First-principles data

rhombohedral ScInGa2O6 in R3, external pressure of 6 GPa by MACE-MPA-0 (machine-learned potential) → average volume per atom 10.8 Å3/atom
trigonal GaSbI in P-3m1 by PBE+D3(BJ) → density of states within about 0.2 eV of the Fermi energy 0.393 states/eV per atom
orthorhombic Ta6V3Fe3B2 in Imm2 by GGA-PBE → average volume per atom 14.1 Å3/atom
hexagonal NaNbS2 in P63/mmc by GGA-PBE → average volume per atom 18.1 Å3/atom; vs experiment: volume 17.81 Å³/atom (diffraction)
TaNF in Cmmm by GGA-PBE (remark: doubtful: it includes the strain energy of another functional's geometry) → ΔHf -1.59 eV atom⁻¹
Cd4SSe3 in P4/mmm by LDA (remark: doubtful) → density of states within about 0.2 eV of the Fermi energy 0.179 states/eV per atom
trigonal gadolinium oxyselenide in P-3m1, under uniaxial strain of +0.75% in the [0001] direction by SevenNet-l3i5+D3(BJ) (machine-learned potential) → average volume per atom 17.8 Å3/atom; vs experiment: unstrained Gd2O2Se (P-3m1): volume 17.81 Å³/atom (diffraction)
tetragonal ordered Mg0.5Zn0.5Te in P-4m2, +0.8% (110) biaxial strain by PET-OMAD-S (machine-learned potential) → strain energy Es 0.562 meV/atom, ⟨σ∥⟩ (tension positive) 0.369 GPa
orthorhombic barium metatitanate, under uniaxial strain of +1.5% in the [001] direction by GGA-PBEsol → cell length a 3.939 angstrom, unit-cell edge length b 5.694 angstrom, c 5.792 angstrom, D_calc 5.961 g cm⁻³, average nearest-neighbor distance ⟨dNN⟩ 2.066 angstrom, shortest bond length from O to its first coordination sphere 1.856 angstrom; vs experiment: BaTiO3 (Amm2): a = 3.99, b = 5.669, c = 5.682 Å (diffraction, on the paper's own axes); unstrained BaTiO3 (P4mm): density 5800 kg/m³ (literature input to plate model)
Cs2Sb2Co2O7 in C2/m by r²SCAN → maximum spin magnetic moment on a single atom 2.870 Bohr magnetons
InSb in Fm-3m, on the lattice of InAs by SevenNet-l3i5 (machine-learned potential) → G_VRH 23.39 GPa, modulus of elasticity (Hill average) 65.75 GPa, C11 236.9 GPa, C12 55.80 GPa, C44 4.78 GPa; vs experiment: unstrained InSb (F-43m): shear modulus 22.1 GPa (isotropic average of measured elastic constants); unstrained InSb (zincblende, F-43m): Young's modulus 61.9 GPa (isotropic polycrystal average)
Hf2V2Si3Ge in Pm by r²SCAN → ΔHf -0.51 eV atom⁻¹
4H-carborundum, -1.5% (0001) biaxial strain by HSE06@PBE → calculated band gap Eg 3.05 eV; vs experiment: unstrained SiC (4H, P63mc): band gap 3.2 eV (scanning tunnelling spectroscopy)
TlNaF2 in R-3m, on the lattice of KNaF2 by SevenNet-0+D3(BJ) (machine-learned potential) (remark: without LO-TO splitting) → highest optical phonon frequency at Γ 279 cm^-1
orthorhombic PtCo2GaAl2 in Cmmm by GGA-PBEsol → electronic density of states at the Fermi level N(EF) 0.337 states/eV per atom
tetragonal ordered Ge0.5Si0.5O2 in I-4, +1.5% (001) biaxial strain by GGA-PBE (remark: without LO-TO splitting) → highest optical phonon frequency at Γ 986 cm^-1
orthorhombic SnF2Br2 in Cmmm, -2.4% (010) biaxial strain by r²SCAN+D3(BJ) → electron effective mass m* 0.41 m₀
cubic ScTiCo4 in F-43m by SevenNet-0 (machine-learned potential) → G_VRH 43.28 GPa, modulus of elasticity (Hill average) 119.2 GPa, C11 200.1 GPa, C12 143.5 GPa, C44 57.54 GPa
monoclinic PtNi3Ge4 in Pm, +1% (100) biaxial strain by GGA-PBE → density of states within about 0.2 eV of the Fermi energy 0.377 states/eV per atom, strain energy Es 1.615 meV/atom, ⟨σ∥⟩ (tension positive) 1.581 GPa
cubic Mn4Zn3Pd in Im-3m by WC (remark: doubtful: it includes the strain energy of another functional's geometry) → ΔHf 0.02 eV atom⁻¹
hexagonal MoW2N3 in P-62c, -1% (11-20) biaxial strain by GGA-PBEsol → calculated band gap Eg 0.00 eV
orthorhombic Na9Ga4 in Cmcm, -4.5% (001) biaxial strain by GGA-PBEsol → density of states within about 0.4 eV of the Fermi energy 0.461 states/eV per atom, ⟨σ∥⟩ (tension positive) -2.291 GPa
monoclinic Mo2NbCN2 in Pm, -3.6% (001) biaxial strain by GGA-PBEsol → average volume per atom 10.5 Å3/atom
orthorhombic strontium tin oxide in Imma, under uniaxial strain of +0.8% in the [100] direction by rigid-ion Morse (force field) → average volume per atom 13.4 Å3/atom; vs experiment: unstrained SrSnO3 (Pnma): volume 13.07 Å³/atom (diffraction)
rhombohedral Cd2In3GaO8 in R-3m by GGA-PBE → ΔHf -1.48 eV atom⁻¹
Al3PAs2 in I-4m2 by RPBE → direction-averaged hole mass mh (harmonic mean) 0.270 m₀, G_VRH 42.03 GPa, modulus of elasticity (Hill average) 104.7 GPa, C11 132.5 GPa, C12 24.70 GPa
orthorhombic MnCoPdNi in Pmm2, +4.5% biaxial strain in (001), no Poisson relaxation by MACE-MPA-0 (machine-learned potential) → strain energy Es 58.47 meV/atom, ⟨σ∥⟩ (tension positive) 14.19 GPa
B1 lead monotelluride by GGA-PBEsol → cell length a 6.444 angstrom, D_calc 8.311 g cm⁻³, average nearest-neighbor distance ⟨dNN⟩ 3.222 angstrom, shortest interatomic distance involving Pb 3.222 angstrom; vs experiment: a = 6.46 Å (single crystal, 300 K), density 8.15 g/cm³ (altaite, natural mineral)
Pb2SnTiO6 in R3m by r²SCAN → electron effective mass m* 0.99 m₀
cubic dilithium oxide in Fm-3m by GGA-PBE → average volume per atom 8.3 Å3/atom; vs experiment: volume 8.26 Å³/atom (diffraction)
monoclinic K3TaNb2O9 in Cm, -1% (100) biaxial strain by GGA-PBE → electron effective mass m* 0.45 m₀
Ta3NbCo8 in R3m, +3% biaxial strain in the (0001) plane, other dimensions held by PET-OMat-S (machine-learned potential) → strain energy Es 33.22 meV/atom, ⟨σ∥⟩ (tension positive) 13.41 GPa